Crystal, Space group, System, Theory, Remark, Result, lab value
Si2N2O, Cmc21, -, BLYP, doubtful: it includes the strain energy of another functional's geometry, formation enthalpy -1.61 eV atom⁻¹, "formation enthalpy = -888 kJ/mol (powder, 298.15 K, Knudsen-cell mass spectrometry)"
Li4RaSb2, No. 166, -1% biaxial strain in the (0001) plane, HSEsol, -, theoretical band gap 0.89 eV, -
LiSSeY, No. 35, -, hybrid DFT (HSE06), -, V/N 22.5 Å³/atom, -
Na2RbSe4Ta, No. 121, at 8 GPa, DFT (PBEsol), -, V/N 24.1 Å³/atom, -
FrO4Rb2Ta, No. 121, -, DFT (r2SCAN), -, V/N 23.9 Å³/atom, -
Rb2CaMgBi2, P-4m2, -, DFT (r2SCAN), -, theoretical band gap 1.00 eV, -
Ca4MgTe3S2, Imm2, -, DFT (r2SCAN), -, hole effective mass (harmonic mean over directions) 0.572 m_e; largest normal-mode wavenumber at the simulation cell's Brillouin-zone center 290.9 1/cm, -
NaAgF6, R-3, -1% uniaxial strain along [1-100], DFT-LDA, -, V/N 12.3 Å³/atom, -
K2Na2Te4Ti, No. 21, +1% biaxial strain in the (100) plane, hybrid DFT (HSE06), -, "theoretical direct gap E_g,dir 2.232 eV; strain energy 0.347 meV/atom; mean in-plane normal stress in the tension-positive convention 0.133 GPa", -
AgAu2Cu2, No. 15, +1.5% biaxial strain in the (001) plane, DFT (r2SCAN), -, lowest optical-branch frequency at the BZ center (negative for an imaginary mode) 36.33 1/cm, -
LiO (dilithium peroxide), No. 62, -, DFT (PBEsol), doubtful, mean κ_lat (T = 300 K) 6.226 W/mK; average lattice thermal conductivity of the isotopically pure crystal at 300 K 6.245 W/mK, -
Al3CuGe2La3, No. 189, -, DFT (r2SCAN), -, formation enthalpy -0.66 eV atom⁻¹, -
La4MgN2Ti2Zn, No. 139, -, hybrid DFT (HSE06), -, theoretical band gap 0.00 eV, -
SrMoO4 (strontium molybdate(VI)), No. 15, -, DFT (PBEsol), doubtful: it relaxed to a cell whose proportions differ from the given one's by over 8%, total (electronic + ionic) dielectric constant 11.8, "SrMoO4 (I41/a): static permittivity = 9.49 (ceramic, microwave frequency)"
CrCuO6Sc2, No. 12, -, DFT (r2SCAN), -, net magnetic moment μ 0.30 μB per atom, -
AgIrSc2, No. 225, on the lattice of Sc2IrCu, DFT-LDA, -, DOS near E_F (about ±0.2 eV) 0.597 states/eV per atom; mean Fermi velocity ⟨v_F⟩ 4.857 10⁵ m/s, -
Ba3Pd3Zn3GaSi2, Cm, -, hybrid DFT (HSE06), -, V/N 24.2 Å³/atom, -
TaGe2 (tantalum digermanide), No. 139, -, r2SCAN+SOC, -, DOS near E_F (about ±0.2 eV) 0.251 states/eV per atom; mean Fermi velocity ⟨v_F⟩ 8.340 10⁵ m/s, -
HfS4Se2Sn2, No. 8, -, r2SCAN+D3(BJ), -, formation enthalpy -0.91 eV atom⁻¹, -
RuTa5, No. 65, "+4.5% uniaxial strain along [100], other dimensions held", HISS, -, DOS near E_F (about ±0.2 eV) 0.705 states/eV per atom; strain energy 34.70 meV/atom; axial stress under uniaxial loading (tensile positive) 13.65 GPa, -
paramontroseite vanadium(IV) oxide, -, -2.4% biaxial strain in the (010) plane, DFT (r2SCAN), -, DOS near E_F (about ±0.4 eV) 0.410 states/eV per atom; spin polarization near E_F 99.89 %; highest spin magnetic moment among all atomic sites 0.905 μB; strain energy 6.781 meV/atom; mean in-plane normal stress in the tension-positive convention -4.500 GPa, -
AgF6NaPt, No. 149, -, DFT (PBEsol), doubtful, electron band mass 3.78 m_e, -
CuGeOP, No. 160, -, DFT (r2SCAN), -, electron band mass 0.19 m_e, -
RhCo7, Fm-3m, -, DFT (r2SCAN), -, lowest optical-branch frequency at the BZ center (negative for an imaginary mode) 122.7 1/cm, -